Calculated properties

InPS<sub>4</sub> (I-4) by r2SCAN0 → calculated band gap 4.6 eV; vs experimental value: band gap = 3.44 eV
La<sub>3</sub>SbSe<sub>3</sub> (P4/nmm) by r2SCAN+rVV10 → calculated band gap 0.0 eV
NbAu<sub>3</sub> (Cmcm) by r²SCAN → calculated band gap 0.0 eV
LaLu3TeSe5 (P1) by HSE06 → calculated band gap 1.6 eV
GdSF (P4/nmm) by r²SCAN → calculated band gap 1.4 eV; vs experimental value: band gap = 2.53 eV (optical absorption edge)
RbNaPtC2 (P-3m1) by HSE06 → calculated band gap 1.1 eV
RbSnIBr2 (Pnma) by HSE06 → calculated band gap 1.5 eV
Y<sub>2</sub>SeBr<sub>3</sub> (Imm2) by rev-vdW-DF2 → calculated band gap 0.0 eV